Simulation summary

Task: estimate the r2SCAN+U result for orthorhombic VO [Cmcm].
Answer: elastic shear modulus 107 GPa and E-modulus 269 GPa

Q: What does r²SCAN give for CuScSnS3 [Cmc21]?
A: The electronic dielectric permittivity ε_el (r2SCAN meta-GGA) is 10.35.

Q: What does r²SCAN give for rhombohedral Fe3Co3Pt2 [R-3m]?
A: The magnetization M is 1.93 μB per atom.

Task: estimate the r2SCAN+U result for orthorhombic CuNiFeSnO5 [Pmn21].
Answer: theoretical bandgap 0.78 eV

Task: estimate the r²SCAN result for tetragonal Y2TiN2 [I4/mmm].
Answer: volume 15.7 Å^3/atom

Q: What does r2SCAN+rVV10 give for orthorhombic Fe5AgSe2 [Amm2]?
A: The volume is 16.9 Å^3/atom.

Q: What does r2SCAN+rVV10 give for cubic Mn2NbSi [Fm-3m] (remark: the magnetic order is undecided)?
A: The maximum local moment m_max is 0.66 μ_B, the μ_0M_s is 0.24 T and the modulus of the electron spin polarization P(E_F) is 100 %.

Q: What does r2SCAN+U+rVV10 give for orthorhombic LaVF7 [P212121] (remark: the magnetic order is undecided)?
A: The maximum local moment m_max is 0.77 μ_B, the μ_0M_s is 0.09 T and the min(E_non-FM) − E_FM is 0.0 meV per magnetic atom.

Q: What does r2SCAN+rVV10 give for trigonal GeSb4S4 [P-3m1]?
A: The elastic shear modulus is 18 GPa and the E-modulus is 45 GPa.

Task: estimate the r²SCAN result for monoclinic Li4Mn3Cr(PO4)4 (110) [Pm].
Answer: specific surface energy 0.86 J m⁻²

Task: estimate the r²SCAN result for tetragonal TiNbCrMnNi [P4mm].
Answer: volume 13.8 Å^3/atom

Task: estimate the r2SCAN+rVV10 result for BiAuSc2O6 [C2/m].
Answer: density 7.51 g/cm³, E_compound − E_competing phases 3 meV per atom and cohesive energy 5.54 eV atom⁻¹

Task: estimate the r2SCAN+rVV10 result for RuInAs2 [P3m1].
Answer: density 7.81 g/cm³, E_compound − E_competing phases 379 meV per atom, cohesive energy 3.88 eV atom⁻¹ and electronic density of states at the Fermi level N(E_F) 0.59 per eV per atom

Task: estimate the r2SCAN+rVV10 result for monoclinic Au2SbI [C2/m].
Answer: volume 27.6 Å^3/atom

Q: What does r²SCAN give for Nb2SiO5 [Fdd2]?
A: The maximum local moment m_max is 0.68 μ_B, the μ_0M_s is 0.00 T and the min(E_non-FM) − E_FM is -32 meV per magnetic atom.

Task: estimate the r²SCAN result for calcite-type ScBO3.
Answer: magnetization M 0.00 μB per atom

Task: estimate the r2SCAN+U+rVV10 result for CdCl2-type CoCl2.
Answer: volume 20.9 Å^3/atom
Measurements on it find a volume of 21.09 Å³/atom (diffraction).

Q: What does r2SCAN+rVV10 give for orthorhombic Cu2HfRuS5 [Pmn21]?
A: The formation energy per atom is -0.86 eV atom⁻¹.

Task: estimate the r2SCAN+rVV10 result for trigonal MnNi2Bi [P-3m1].
Answer: maximum local moment m_max 3.78 μ_B, μ_0M_s 0.89 T, modulus of the electron spin polarization P(E_F) 19 % and min(E_non-FM) − E_FM 13 meV per magnetic atom

Task: estimate the r²SCAN result for monoclinic KTlBiF6 [P21/c].
Answer: volume 16.9 Å^3/atom

Task: estimate the r²SCAN result for orthorhombic KBaNbMoO6 [Fddd].
Answer: compression modulus 181 GPa

Q: What does r²SCAN give for ThMn3Al2 [P6/mmm]?
A: The formation energy per atom is -0.25 eV atom⁻¹.

Q: What does r²SCAN give for BaO [F-43m]?
A: The direction-averaged CLTE at room temperature (full QHA with r2SCAN) is 4.4 ppm/K and the fraction of the positive contribution to thermal expansion canceled by modes with negative Grüneisen parameters at room temperature (r2SCAN) is 55 %.
When BaO (B1, Fm-3m) is measured, the linear thermal expansion coefficient is 17.8 10⁻⁶/K (293 to 1148 K).

Task: estimate the r²SCAN result for MgGaAsPo [R3m].
Answer: volume 29.0 Å^3/atom

Q: What does r²SCAN give for tetragonal Ta3Ge [P42/n]?
A: The formation energy per atom is -0.33 eV atom⁻¹.

Q: What does r2SCAN+U give for orthorhombic Mn2F5 [Cmmm]?
A: The density is 3.31 g/cm³, the E_compound − E_competing phases is 16 meV per atom and the electronic density of states at the Fermi level N(E_F) is 0.12 per eV per atom.
Measurements on Mn2F5 (phase not stated) find a density of 3.93 g/cm³ (powder, X-ray density from the cell, X-ray diffraction).

Task: estimate the r²SCAN result for trigonal BaSnGe (01-13) [P-3m1].
Answer: work function 3.10 eV

Q: What does PBE0 give for Ni3TeO6-type Mn2FeWO6 (remark: the magnetic order is undecided)?
A: The magnetization M is 0.40 μB per atom.

Task: estimate the r²SCAN result for hexagonal Cr2ZnC [P63/mmc].
Answer: magnetization M 0.00 μB per atom

Q: What does r²SCAN give for cubic Sc6ZnGaC2 [Fm-3m]?
A: The density is 3.96 g/cm³, the E_compound − E_competing phases is 15 meV per atom, the cohesive energy is 5.01 eV atom⁻¹ and the electronic density of states at the Fermi level N(E_F) is 0.91 per eV per atom.

Task: estimate the r²SCAN result for tetragonal W4Si3 [P4/nmm].
Answer: volume 14.3 Å^3/atom

Q: What does r²SCAN give for orthorhombic LiSm2YTe5 [Immm] (remark: 4f levels left out)?
A: The theoretical bandgap is 0.63 eV.